Simulation summary

HfVO<sub>4</sub> (space group P-4m2) / WC / magnetic moment 0.2 μB/atom
BaCo2As2 (space group I4/mmm) / LAK / magnetic moment 0.2 μB/atom
TiVO<sub>4</sub> (space group I-4m2), under biaxial strain of +1.5% in the (001) plane / LDA / magnetic moment 0.1 μB/atom
Fe<sub>3</sub>PtNi<sub>8</sub> (space group Pmmm) / r2SCAN / magnetic moment 1.3 μB/atom
ordered FeSe<sub>0.25</sub>Te<sub>0.75</sub> (space group P4mm) / rev-vdW-DF2 / magnetic moment 1.0 μB/atom
SrBaRhO4 (space group I4mm), on the lattice of SrPbRhO4 / PBE (remark: doubtful) / magnetic moment 0.1 μB/atom
PVO<sub>4</sub> (space group Cmmm) / r2SCAN (remark: not the ground state) / magnetic moment 0.3 μB/atom
VMoN<sub>2</sub> (space group P4/mmm) / HSE06 (remark: doubtful) / magnetic moment 0.0 μB/atom
L10 PtFe / TPSS / magnetic moment 0.0 μB/atom [measured: net moment 1.7 μB/atom]
GdZnPO (space group R-3m), +0.5% [1-100] uniaxial strain / PBE / magnetic moment 1.8 μB/atom
ScBi2FeO6 (space group R3), +1% biaxial strain in the (0001) plane / PBEsol+U / magnetic moment 0.5 μB/atom
CsMnI<sub>3</sub> (cesium manganese triiodide) (space group P6<sub>3</sub>/mmc), +3.6% shear, axes [1-100] and [0001] / PBE / magnetic moment 0.0 μB/atom